Computed values

Task: estimate the PBEsol result for a bismuth-on-zirconium substitution in a sheet of ZrSe2 (zirconium diselenide) (1-in-12 replacement).
Answer: lattice constant a 3.665 Å, vertical distance between the top and bottom atoms 3.482 Å, mean distance between the dopant and its 6 nearest neighbours 2.934 Å and relative change in area per atom 1.373 %

Task: estimate the PBEsol result for an ultrathin sheet of NiO2 (nickel dioxide) (in-plane strain ε_xx = ε_yy = -1.5%).
Answer: lattice constant a 2.744 Å and vertical distance between the top and bottom atoms 1.911 Å

Task: estimate the PBEsol result for YInN2 in P4/mmm.
Answer: lattice constant a 3.372 Å, unit cell dimension c 4.770 Å, crystallographic density D_x 7.093 g/cm³, mean nearest-neighbour distance 2.385 Å and separation of the closest pair of atoms 2.385 Å

Q: What does LDA give for WMoC2S2 in Cm?
A: The lattice constant a is 7.249 Å, the b-axis length is 3.708 Å, the unit cell dimension c is 5.798 Å, the crystallographic density D_x is 8.554 g/cm³, the mean nearest-neighbour distance is 1.884 Å and the angle β between the conventional lattice vectors a and c is 113.6 degrees.

Task: estimate the r²SCAN result for RuCuAl2 in P4/mmm.
Answer: lattice constant a 4.153 Å and unit cell dimension c 3.021 Å

Q: What does PBE give for a nickel-on-zinc substitution (site 1 of 5) in CdZn5O6 in P3m1 (1-in-15 replacement)?
A: The lattice constant a is 3.320 Å, the unit cell dimension c is 16.30 Å, the mean distance between the dopant and its 4 nearest neighbours is 1.953 Å and the relative change in mean atomic volume is -0.279 %.

Q: What does PBE give for an aluminum-on-silicon substitution in ZnSiN2 (zinc silicon nitride) in R3m ((0001) biaxial strain ε_∥ = -1.6% (ordered-cell indexing), 1 of 7 sublattice sites)?
A: The lattice constant a is 3.040 Å, the unit cell dimension c is 15.85 Å, the average distance from the dopant atom to the nearest neighboring atom is 1.797 Å and the relative change in mean atomic volume is 0.286 %.

Q: What does PBEsol give for ordered Cd0.6Hg0.4Se in I-4m2?
A: The lattice constant a is 4.336 Å, the unit cell dimension c is 30.36 Å, the crystallographic density D_x is 6.594 g/cm³, the mean nearest-neighbour distance is 2.643 Å and the separation of the closest pair of atoms is 2.639 Å.

Task: estimate the PBE result for a tin-on-gallium substitution in CoCuGaAs in Pmn21 (1-in-8 replacement).
Answer: lattice constant a 3.409 Å, b-axis length 5.785 Å, unit cell dimension c 5.874 Å, mean distance between the dopant and its 8 nearest neighbours 2.734 Å and relative change in mean atomic volume 1.619 %

Q: What does PBE give for ZrSi3O8 in Fmm2?
A: The lattice constant a is 5.487 Å, the b-axis length is 13.02 Å, the unit cell dimension c is 14.03 Å, the crystallographic density D_x is 2.010 g/cm³, the mean nearest-neighbour distance is 1.651 Å and the average nearest-neighbor distance around Si (CN = 4) is 1.627 Å.

Task: estimate the PBEsol result for InCuGa2O4 in P-6m2.
Answer: lattice constant a 2.985 Å and unit cell dimension c 12.25 Å

Task: estimate the r²SCAN result for an arsenic-on-sulfur substitution (next to 4 Cd) in Cd5HgS5Se in P31m (x_As = 20%).
Answer: lattice constant a 7.245 Å, unit cell dimension c 6.995 Å, mean distance between the dopant and its 4 nearest neighbours 2.592 Å and relative change in mean atomic volume 1.725 %

Task: estimate the PBEsol result for a zinc-on-aluminum substitution in β-nickel monoaluminide (1-in-16 replacement).
Answer: lattice constant a 2.862 Å, mean distance between the dopant and its 8 nearest neighbours 2.499 Å and relative change in mean atomic volume -0.039 %

Task: estimate the PBE+D3(BJ) result for NbMo3S8 in P-6m2.
Answer: lattice constant a 3.186 Å and unit cell dimension c 23.97 Å

Task: estimate the PBEsol result for TaP2 (tantalum diphosphide) in C2/m.
Answer: lattice constant a 8.826 Å, b-axis length 3.249 Å, unit cell dimension c 7.471 Å, crystallographic density D_x 8.631 g/cm³, mean nearest-neighbour distance 2.445 Å and angle β between the conventional lattice vectors a and c 119.2 degrees
Measurements on it find a = 8.869, b = 3.269, c = 7.499 Å (single crystal, single-crystal X-ray diffraction, on the paper's own axes) and a density of 8.41 g/cm³ (NbAs2 type).

Task: estimate the PBE result for an antimony-on-niobium substitution (4-fold site) in Nb8N5 in Cmmm (1-in-16 replacement).
Answer: lattice constant a 6.274 Å, b-axis length 8.648 Å, unit cell dimension c 6.262 Å, mean distance between the dopant and its 4 nearest neighbours 2.457 Å and relative change in mean atomic volume 2.460 %

Q: What does PBEsol give for InLiO in P4/mmm ((001) biaxial strain ε_∥ = -1.5%, ordered-cell indexing)?
A: The lattice constant a is 2.938 Å and the unit cell dimension c is 4.474 Å.

Task: estimate the PBE result for a (001)-oriented film of PdAl (roughly 7 angstroms thick).
Answer: lattice constant a 4.905 Å, b-axis length 4.905 Å, mean nearest-neighbour distance 2.561 Å and vertical distance between the top and bottom atoms 5.580 Å

Q: What does PBE give for Cu substituting for Ni in NiO in Fm-3m (12.5% Cu) (remark: not the ground state)?
A: The lattice constant a is 4.216 Å, the mean distance between the dopant and its 6 nearest neighbours is 2.174 Å and the relative change in mean atomic volume is 0.185 %.

Q: What does LDA give for a potassium-on-barium substitution in Ba3W2O9 in R-3c (1-in-6 replacement)?
A: The lattice constant a is 10.03 Å, the unit cell dimension c is 13.71 Å, the mean distance between the dopant and its 12 nearest neighbours is 2.922 Å and the relative change in mean atomic volume is 0.223 %.

Q: What does PBEsol give for a chlorine-on-carbon substitution (site 1 of 3) in Hf6C5 in C2/m (x_Cl = 20%)?
A: The lattice constant a is 5.692 Å, the b-axis length is 10.09 Å, the unit cell dimension c is 5.691 Å, the mean distance between the dopant and its 6 nearest neighbours is 2.526 Å and the relative change in mean atomic volume is 5.211 %.

Q: What does PBE give for AlAs (aluminum arsenide) in C2/m?
A: The lattice constant a is 7.041 Å, the b-axis length is 4.068 Å, the unit cell dimension c is 7.226 Å, the crystallographic density D_x is 3.457 g/cm³, the mean nearest-neighbour distance is 2.499 Å and the average nearest-neighbor distance around As (CN = 4) is 2.500 Å.
As measured, AlAs (zincblende, F-43m) has a density of 3.76 g/cm³ (calculated from lattice parameter).

Q: What does PBEsol give for ZnIn2 in I4/mcm (remark: doubtful: the k-mesh, or the interpolation on it, may be too coarse)?
A: The lattice constant a is 7.003 Å and the unit cell dimension c is 5.261 Å.

Q: What does PBEsol give for MoN in P63/mmc?
A: The lattice constant a is 2.830 Å and the unit cell dimension c is 11.29 Å.

Q: What does PBE give for ordered Hf0.25Zr0.75N in Fmmm?
A: The lattice constant a is 6.479 Å, the b-axis length is 6.485 Å, the unit cell dimension c is 9.154 Å, the crystallographic density D_x is 8.776 g/cm³, the mean nearest-neighbour distance is 2.275 Å and the average nearest-neighbor distance around N (CN = 6) is 2.291 Å.

Task: estimate the PBE result for LiYGa4 in P-6m2.
Answer: lattice constant a 4.365 Å, unit cell dimension c 6.901 Å, crystallographic density D_x 5.465 g/cm³, mean nearest-neighbour distance 2.692 Å and separation of the closest pair of atoms 2.590 Å
In experiments on LiYGa4 (P-6m2), a = 4.317, c = 6.872 Å (diffraction).

Q: What does PBEsol give for ordered Sn0.25Ge0.75 in P3m1?
A: The lattice constant a is 4.168 Å and the unit cell dimension c is 13.67 Å.

Q: What does r²SCAN give for HfNbAlC in P-3m1?
A: The lattice constant a is 3.185 Å and the unit cell dimension c is 14.13 Å.

Q: What does r²SCAN give for HgZnSTe in R3m?
A: The lattice constant a is 4.269 Å and the unit cell dimension c is 20.70 Å.

Q: What does PBEsol give for NbWMo2 in Cmmm?
A: The lattice constant a is 3.160 Å, the b-axis length is 4.485 Å, the unit cell dimension c is 8.956 Å, the crystallographic density D_x is 12.26 g/cm³, the mean nearest-neighbour distance is 2.711 Å and the separation of the closest pair of atoms is 2.701 Å.

Q: What does r²SCAN give for Al5P2As2Sb in Imm2?
A: The lattice constant a is 4.026 Å, the b-axis length is 4.029 Å and the unit cell dimension c is 28.44 Å.

Task: estimate the PBEsol result for SnGe2 in P3m1.
Answer: lattice constant a 4.228 Å and unit cell dimension c 10.35 Å